Simulation summary

Task: estimate the r²SCAN result for MoW2FeS4 (P-1).
Answer: average bond length from W to its 9 closest atoms 2.564 Å

In the lab, bulk SiO2 (P42/mnm) shows an optical gap of 8.75 eV (single crystal, 290 K, optical absorption threshold).
Task: estimate the HSE06 result for the (100) surface of rutile-type SiO2 (8.4 Å film).
Answer: computed minimum vertical band gap 6.807 eV